Simulation summary

Formula, Space group, Case, Functional, Remark, Result, experiment
monoclinic InAu2SnBi intermetallic, C2/m, "(010) surface plane, 8.9 Å film", MACE-MPA-0 (machine-learned potential), -, γ_surf 0.45 J m-2, -
orthorhombic TiW2NbO8 (titanium tungsten niobium oxide), Imm2, -, MACE-MPA-0 (machine-learned potential), doubtful: it relaxed to a cell whose proportions differ from the given one's by over 8%, lowest optical phonon frequency at Γ (imaginary shown as negative) -58.68 1/cm, -
Cr3Si-type triniobium aluminide, -, "substitutional lithium impurity at the aluminum site (LiAl), 25% Li", LAK, -, electronic density of states near the Fermi level (within about 0.4 eV) 1.203 states/eV per atom, -
As2O3, -, sheet, r2SCAN+rVV10, -, valence band maximum below the vacuum level 6.32 eV, -
tetragonal KLiS (potassium lithium sulfide), P4/nmm, "(100) surface plane, 4.3 Å film", TM, -, valence band maximum below the vacuum level 3.11 eV, -
ScTaCo2Bi2, Pmn21, "(100) surface, 4.3 Å film", DFT-LDA, -, valence band maximum below the vacuum level 4.29 eV, -
hexagonal Y3Pd3Ag2 intermetallic, P63/mcm, "(10-11) surface plane, 11.0 Å film", HSE, -, electronic density of states near the Fermi level (within about 0.2 eV) 0.474 states/eV per atom, -
Fe2NiGa inverse Heusler alloy, -, -, GGA-PBEsol, -, unit cell dimension a 5.668 Å, "a = 5.796 Å (polycrystal, 298 K, X-ray diffraction)"
cubic AuCu7 intermetallic, Fm-3m, "neutral gold-on-copper antisite (AuCu) (next to 12 Cu), 32-atom cell, Cu-rich", GGA-PBEsol, -, defect formation energy -0.41 eV, -
trigonal TiRhP (titanium rhodium phosphide), P31m, "neutral titanium-on-rhodium antisite (TiRh), 27-atom cell", WC, -, electronic density of states near the Fermi level (within about 0.4 eV) 0.683 states/eV per atom, -
HfZrAuAg, P4mm, "(110) surface, 9.8 Å film", r²SCAN, -, γ_surf 1.64 J m-2, -
trigonal Sc2C (discandium carbide), P-3m1, "substitutional gold impurity at the scandium site (AuSc), 1 in 18", HSEsol, -, electronic density of states near the Fermi level (within about 0.4 eV) 0.452 states/eV per atom, -
cubic CuAl7 intermetallic, Fm-3m, "neutral copper-on-aluminum antisite (CuAl) (next to 10 Al and 2 Cu), 64-atom cell", r²SCAN, -, mean radial displacement of the defect's first coordination shell (positive outward) -0.035 Å; maximum displacement of a host atom from its unrelaxed position 0.062 Å, -
ScPd14Zn, P4/mmm, -, HSE, -, E_form -0.40 eV atom⁻¹, -
In7P5Sb2, Cm, "Fe substituting for In (site 6 of 7), 1 in 21", r²SCAN, "doubtful: the moment doesn't fit the electron count, so bands are partly filled on this k-mesh", total magnetic moment per cell 4.111 μB; maximum local spin moment 3.368 μB, -
tetragonal HfZr2Ag intermetallic, P4/mmm, "(110) surface plane, 11.1 Å film", DFT-LDA, -, electron work function 3.41 eV, -